{"formula": "IrSe2", "sg": "Pnma", "xc": "r2SCAN+rVV10, corrected for spin-orbit coupling", "theoretical energy band gap [eV]": 0.25, "experimental value": "optical gap 1.0 eV (300 K, direct, approximate)"}
{"formula": "Fe2P-type GePt₂", "xc": "r2SCANh", "heat of formation [eV/atom]": -0.44}
{"formula": "fcc elemental rhodium", "xc": "RPBE", "C33 [GPa]": 385, "C44 [GPa]": 173, "C66 [GPa]": 173, "experimental value": "C44 184 GPa (single crystal)"}
{"formula": "orthorhombic La-4310", "sg": "Cmce, no. 64", "xc": "revPBE+D3", "remark": "in its own antiferromagnetic order", "net magnetization [Bohr magnetons per atom]": 0.00}
{"formula": "LiNb3O8", "sg": "P21/c", "xc": "HSE06+D3", "remark": "of the electrons alone, at long wavelengths", "n": 2.19, "birefringence Δn": 0.0893}
{"formula": "anti-ReO3 tricopper nitride", "case": "on the r2SCAN structure", "xc": "HISS", "theoretical energy band gap [eV]": 1.18, "experimental value": "optical gap 1.92 eV (anti-ReO3, UV-vis absorption)"}
{"formula": "C₂CaK₂O₆", "sg": "R3̄m, no. 166", "xc": "DFT-LDA", "cell parameter a [Å]": 5.287, "c lattice constant [Å]": 17.406, "experimental value": "a = 5.382, c = 18.156 Å (diffraction)"}
{"formula": "YbVO₄ (ytterbium vanadate)", "sg": "I4₁/amd, no. 141", "xc": "B3LYP", "cell volume per atom [Å³/atom]": 13.2, "experimental value": "volume 12.87 Å³/atom (diffraction)"}
{"formula": "NdTe2", "sg": "P4/nmm", "xc": "GGA-PBE", "cell parameter a [Å]": 4.519, "c lattice constant [Å]": 9.153, "experimental value": "a = 4.413, c = 9.026 Å (diffraction)"}
{"formula": "2D layered perovskite caesium antimony iodide", "xc": "HSE", "heat of formation [eV/atom]": -0.99}
{"formula": "Tl2TeBr6", "sg": "P4/mnc", "xc": "SCAN", "heat of formation [eV/atom]": -0.68}
{"formula": "Bi₂WO₆ (bismuth tungsten oxide)", "sg": "Pca2₁, no. 29", "xc": "r²SCAN", "cell parameter a [Å]": 5.481, "lattice constant b [Å]": 16.582, "c lattice constant [Å]": 5.497, "experimental value": "a = 5.434, b = 16.432, c = 5.456 Å (296 K, diffraction, on the paper's own axes)"}
{"formula": "orthorhombic dysprosium ferrite", "xc": "r2SCAN+U", "remark": "4f moments left out", "Fe spin moment [μB]": 3.93}
{"formula": "InVO₄ (indium orthovanadate)", "sg": "Cmcm, no. 63", "xc": "RPBE", "cell volume per atom [Å³/atom]": 14.7, "experimental value": "volume 13.53 Å³/atom (diffraction)"}
{"formula": "6H-B Ba₃NiO₉Sb₂", "xc": "GGA-PBE", "heat of formation [eV/atom]": -1.94}
{"formula": "rock-salt titanium(III) nitride", "sg": "Fm3̄m, no. 225", "xc": "MS2", "cell parameter a [Å]": 4.224, "experimental value": "a = 4.24 Å (fcc, bulk)"}
{"formula": "orthorhombic FeLuO₃", "sg": "Pnma, no. 62", "xc": "r2SCAN+U", "remark": "in its own antiferromagnetic order", "net magnetization [Bohr magnetons per atom]": 0.00, "experimental value": "saturation moment per atom 0.0108 μB (orthoferrite, in a saturating field, weak ferromagnetic moment of canted antiferromagnet)"}
{"formula": "half-Heusler CoSbZr", "xc": "GGA-PBE", "longitudinal sound velocity [km s⁻¹]": 5.49, "shear sound velocity [km s⁻¹]": 3.14, "characteristic Debye temperature Θ [K]": 389, "experimental value": "longitudinal speed of sound 5.545 km/s (polycrystal, 96% dense, ultrasonic pulse-echo), transverse speed of sound 3.192 km/s, Debye temperature 392 K (polycrystal, from elastic constants, from speeds of sound)"}
{"formula": "chromium germanium carbide MAX phase", "xc": "BEEF-vdW", "Cr spin moment [μB]": 0.97}
{"formula": "Hf₅Sn₃", "sg": "P6₃/mcm, no. 193", "xc": "GGA-PBE", "cell volume per atom [Å³/atom]": 22.1, "experimental value": "volume 22.19 Å³/atom (diffraction)"}
{"formula": "P2Se5", "sg": "P21/c", "case": "on the r2SCAN+rVV10 structure", "xc": "PBE0", "theoretical Eg (direct) [eV]": 2.68}
{"formula": "CeP₂S₇Tl₂", "sg": "P2₁/c, no. 14", "xc": "r2SCAN+D3", "remark": "D3 may have made this false", "Ce spin moment [μB]": 0.99}
{"formula": "klockmannite cupric selenide", "xc": "GGA-PBE", "cell parameter a [Å]": 4.030, "c lattice constant [Å]": 17.558, "experimental value": "a = 3.94, c = 17.25 Å (covellite type (B18))"}
{"formula": "alpha-aluminum(III) oxide", "sg": "R3̄c, no. 167", "xc": "PBE0", "cell volume per atom [Å³/atom]": 8.5, "experimental value": "volume 8.49 Å³/atom (diffraction)"}
{"formula": "skutterudite iridium triarsenide", "xc": "revPBE", "modulus of elasticity in shear (isotropic) [GPa]": 82.8, "E_iso [GPa]": 203, "Poisson's ratio (polycrystalline average)": 0.227, "C11 [GPa]": 244, "C12 [GPa]": 64.5, "C13 [GPa]": 64.5}
{"formula": "K₂PdSe₁₀", "sg": "Pbam, no. 55", "xc": "HSEsol", "theoretical Eg (direct) [eV]": 1.63}
{"formula": "CsSCN (caesium thiocyanate)", "sg": "Pnma, no. 62", "xc": "PBE0", "theoretical Eg (direct) [eV]": 6.22}
{"formula": "LiZnPO₄ (lithium zinc orthophosphate)", "sg": "Cc, no. 9", "xc": "GGA-PBE", "εs": 6.0}
{"formula": "Co2Si", "sg": "Pnma", "xc": "r2SCAN+rVV10", "net magnetization [Bohr magnetons per atom]": 0.50}
{"formula": "HgSO₄ (mercury(II) sulfate)", "sg": "Pmn2₁, no. 31", "xc": "revPBE", "remark": "it relaxed far from the starting structure", "cell parameter a [Å]": 6.409, "lattice constant b [Å]": 6.157, "c lattice constant [Å]": 5.647, "experimental value": "a = 6.581, b = 4.785, c = 4.821 Å (diffraction, on the paper's own axes)"}
{"formula": "Cl₅Hg₇InS₆", "sg": "P1̄, no. 2", "xc": "LAK", "cell parameter a [Å]": 7.624, "lattice constant b [Å]": 10.776, "c lattice constant [Å]": 14.112, "unit-cell parameter α [°]": 109.64, "lattice angle β [°]": 105.51, "lattice angle γ [°]": 93.37}
{"formula": "calcite-type iron(III) borate", "xc": "rev-vdW-DF2", "heat of formation [eV/atom]": -1.92}